DFT results

1. GaAl2BP4 (Pm): LDA calculated direct gap E_g,dir 0.775 eV
2. Cs2ZnGeTe4 (I-42m), on the lattice of Cs2ZnSnTe4: evGW0@PBEsol calculated direct gap E_g,dir 2.430 eV
3. Rb2HfCl6 (rubidium hafnium chloride) (P-3m1): GW (G0W0@HSE06) calculated direct gap E_g,dir 7.304 eV
4. gamma-InSe (R3m), at 2 GPa: revM06 calculated direct gap E_g,dir 2.517 eV [experiment: InSe (rhombohedral, R3m) at ambient pressure: smallest direct gap 1.35 eV]
5. vacancy-ordered double perovskite Cs2HfBr6 (Fm-3m): GW (G0W0@r2SCAN) calculated direct gap E_g,dir 5.819 eV
6. InBP2 (R3m), +2.4% [1-100] uniaxial strain: HSE12s calculated direct gap E_g,dir 0.682 eV
7. Rb3KI4 (Cmmm), -2% biaxial strain in the (001) plane: r2SCANh calculated direct gap E_g,dir 5.017 eV
8. GaBiO4 (gallium bismuth oxide) (Cmmm), +2.25% [100]/[001] shear strain: HISS calculated direct gap E_g,dir 2.406 eV, total energy per atom referenced to zero strain 1.368 meV atom⁻¹, shear stress σ_s 1.719 GPa
9. Li2CdBr4 (lithium cadmium bromide) (P-42m): HSE06 calculated direct gap E_g,dir 4.468 eV
10. SrYAuS3 (Cmcm): DD-r2SCANH+SOC calculated direct gap E_g,dir 2.907 eV
11. ordered GaAs0.8Sb0.2 (Imm2): HSE06 calculated direct gap E_g,dir 0.911 eV
12. stannite Cu2CdSiTe4 (I-42m), -1% uniaxial strain along [100]: sX-LDA calculated direct gap E_g,dir 1.271 eV
13. Sr4Zn3HgAs4 (strontium zinc mercury arsenide) (P1): PBEsol (remark: doubtful) calculated direct gap E_g,dir 0.845 eV
14. magnesite (MgCO3) (R-3c): PBEsol calculated direct gap E_g,dir 5.582 eV
15. zinc-blende Si0.5Ge0.5, +3% [001]/[110] shear strain: vdW-DF-cx calculated direct gap E_g,dir 1.226 eV
16. ordered Ge0.375Si0.625 (R3m), -1.6% [0001] uniaxial strain: mBJ calculated direct gap E_g,dir 1.365 eV
17. InGa3NP2As (Pmm2), under biaxial strain of +1.5% in the (001) plane: evGW0@r2SCAN calculated direct gap E_g,dir 0.735 eV
18. SrO2 (strontium oxide) (Immm), under an applied pressure of 5 GPa: DD-r2SCANH calculated direct gap E_g,dir 6.189 eV
19. InGa2Al2As5 (indium gallium aluminum arsenide) (Imm2): HSE06 calculated direct gap E_g,dir 1.528 eV
20. ordered In0.25Ga0.75N (Amm2), under biaxial strain of +2% in the (001) plane: DD-r2SCANH calculated direct gap E_g,dir 1.968 eV [experiment: In0.25Ga0.75N (alloy, P63mc): band gap 2.55 eV (film, 105 nm, 295 K, optical transmission)]
21. Na2TiTeO6 (R3), -2.4% biaxial strain in the (0001) plane, other dimensions held: HSE06 calculated direct gap E_g,dir 4.809 eV, total energy per atom referenced to zero strain 15.07 meV atom⁻¹, average of the two in-plane principal stresses (tension taken as positive) -8.426 GPa
22. BeC2 (beryllium carbide) (P42/mnm): HSE06 calculated direct gap E_g,dir 2.968 eV
23. beta-TeO3, +1.6% biaxial (10-10) strain at constant perpendicular cell length: HSE06 calculated direct gap E_g,dir 2.627 eV
24. ZrSn2O6 (zirconium tin oxide) (P-31m): revPBE0 calculated direct gap E_g,dir 5.819 eV
25. HgF2 (mercury fluoride) (Pnma), +2% [100] uniaxial strain: HSE06 calculated direct gap E_g,dir 2.678 eV, total energy per atom referenced to zero strain 1.381 meV atom⁻¹, uniaxial tensile stress (negative in compression) 1.559 GPa
26. LiAgB2Se4 (I-4): DD-r2SCANH calculated direct gap E_g,dir 3.257 eV
27. MgO2 (Pa-3), -1.5% biaxial strain in the (001) plane: HISS calculated direct gap E_g,dir 8.193 eV, total energy per atom referenced to zero strain 4.279 meV atom⁻¹, average of the two in-plane principal stresses (tension taken as positive) -5.060 GPa [experiment: MgO2 (Pa-3): optical gap 4.41 eV (nanostructure, UV-Vis absorption)]
28. K4AuBr2Cl (P2/m): revTPSS calculated direct gap E_g,dir 3.368 eV
29. ZnO (P3m1): WC calculated direct gap E_g,dir 0.597 eV [experiment: ZnO (P63mc): band gap 3.44 eV (0 K)]
30. Mg2SnS3O (Cm), +5.4% shear strain between [001] and [010]: r2SCAN calculated direct gap E_g,dir 0.763 eV
31. KMg2GaO4 (potassium magnesium gallium oxide) (I-42m): r2SCAN50+SOC calculated direct gap E_g,dir 7.781 eV
32. zircon-type HfSiO4, under biaxial strain of -1% in the (100) plane: HSE06 (remark: doubtful: the k-points may have missed a band edge, or a crossing of bands) calculated direct gap E_g,dir 7.660 eV